[SevenNet-l3i5+D3(BJ) (machine-learned potential)] rubidium calcium cadmium fluoride Rb2CaCdF6 (Fm-3m, No. 225): lowest optical phonon at the zone centre (negative if imaginary) = -62.80 cm⁻¹
[HSE06] SnSiGe5C (Cm, No. 8): volume = 20.5 Å³ per atom
[PBEsol] NiCd (Pnma): density of states within about 0.2 eV of the Fermi level = 0.622 states/eV per atom
[r2SCAN] B2 RuAl (Pm-3m): Poisson's ratio (Hill average) = 0.275, longitudinal speed of sound in a polycrystal = 6.891 km/s, transverse speed of sound in a polycrystal = 3.842 km/s, elastic Debye temperature = 537.9 K; vs experiment: Poisson's ratio = 0.28 (polycrystal, experimental column of Table 8)
[PBEsol] Hf4GeC2P (P-6m2, No. 187): volume = 15.2 Å³ per atom
[r2SCAN+D3(BJ)] ordered Al0.5Ga0.5Te (Cm, No. 8) (remark: doubtful): electron effective mass = 0.27 electron masses
[PBEsol] MgZn3STe2Se (Pmm2, No. 25): formation energy = -0.64 eV per atom
[vdW-DF3-opt2] NaGaGeS4 (I-4, No. 82): electron effective mass = 0.41 electron masses
[LDA] Ca3La2 intermetallic (R-3m, No. 166) (remark: doubtful: it includes the strain energy of another functional's geometry): formation energy = 0.08 eV per atom
[WC] silver boride AgB (R-3m, No. 166) (remark: doubtful): mean Fermi velocity = 8.316 10⁵ m/s
[r2SCAN] Ti3Mg2 intermetallic (R-3m, No. 166), -2.4% (0001) biaxial strain, out-of-plane dimension fixed: density of states within about 0.2 eV of the Fermi level = 0.973 states/eV per atom, spin polarisation near the Fermi level = -4.47 %, largest spin moment on one atom = 1.002 μB, energy relative to the unstrained cell = 13.14 meV/atom, mean in-plane stress, positive in tension = -4.955 GPa
[PBEsol] NbV3CN3 (P3m1): shear modulus (Hill average) = 215.2 GPa, Young's modulus (Hill average) = 530.7 GPa, elastic constant C11 = 575.7 GPa, elastic constant C12 = 218.7 GPa, elastic constant C13 = 138.5 GPa, elastic constant C33 = 863.4 GPa
[HSE06] MoAlN2 (I41/amd): formation energy = -0.56 eV per atom
[HSE06] Cd2HgZnSe3S (Pmm2, No. 25), +1.2% isotropic strain within the (001) plane: lowest optical phonon at the zone centre (negative if imaginary) = 30.86 cm⁻¹
[PET-MAD-S 1.6 (machine-learned potential)] Cd2SnGeN4 (I-4, No. 82): elastic constant C44 = 90.25 GPa, Poisson's ratio (Hill average) = 0.319, longitudinal speed of sound in a polycrystal = 5.703 km/s, transverse speed of sound in a polycrystal = 2.938 km/s, elastic Debye temperature = 403.4 K
[HISS] CaYIr4 intermetallic (F-43m, No. 216), +3% (001) biaxial strain, out-of-plane dimension fixed (remark: doubtful: this method may have relaxed the cell to another structure than the given one): lowest optical phonon at the zone centre (negative if imaginary) = 47.38 cm⁻¹
[HSE06+D3] O1-nickel dioxide (P-3m1, No. 164), +1.6% uniaxial strain parallel to [1-100]: lowest optical phonon at the zone centre (negative if imaginary) = 567.1 cm⁻¹
[HSE06] Ta2Si (ditantalum silicide) (I4/mcm, No. 140), -1.2% isotropic strain within the (110) plane: computed band gap = 0.00 eV; vs experiment: unstrained Ta2Si (I4/mcm): band gap = 0 eV (metallic, no gap)
[HSE06+D3(BJ)] indium gallium sulfide InGaS3 (Cmc2_1, No. 36), -2% uniaxial strain parallel to [100]: computed band gap = 2.94 eV; vs experiment: unstrained InGaS3 (P61): band gap = 2.73 eV (imaging spectroscopic ellipsometry)
[HSE06] In3AlP3As (Pmm2, No. 25): volume = 24.9 Å³ per atom
[PBEsol on HSE06 bands with spin–orbit coupling] hexagonal indium(III) nitride: electron mobility at 300 K (in the basal plane) = 6240 cm²/(V s), electron mobility at 300 K (along c) = 5772 cm²/(V s), hole mobility at 300 K (mean over directions) = 54.35 cm²/(V s), hole mobility at 300 K (in the basal plane) = 57.08 cm²/(V s), hole mobility at 300 K (along c) = 48.88 cm²/(V s); vs experiment: electron mobility = 3200 cm²/(V s) (wurtzite), hole mobility = 30 cm²/(V s) (wurtzite, 300 K)
[r2SCAN] FePtPdCu intermetallic (F222, No. 22): lattice constant a = 5.587 Å, lattice constant b = 5.589 Å, lattice constant c = 6.960 Å, density = 12.86 g/cm³, mean distance to the nearest neighbour = 2.633 Å, mean distance from Fe to its 12 nearest neighbours = 2.687 Å
[revTPSS] FeB-type titanium monosilicide (Pnma, No. 62): computed band gap = 0.00 eV; vs experiment: band gap = 0 eV (metallic, no gap)
[r2SCAN] TaTi2SiC4 (P3m1, No. 156), -2.4% uniaxial strain parallel to [0001]: density of states within about 0.2 eV of the Fermi level = 0.250 states/eV per atom, energy relative to the unstrained cell = 4.887 meV/atom, uniaxial stress, positive in tension = -4.979 GPa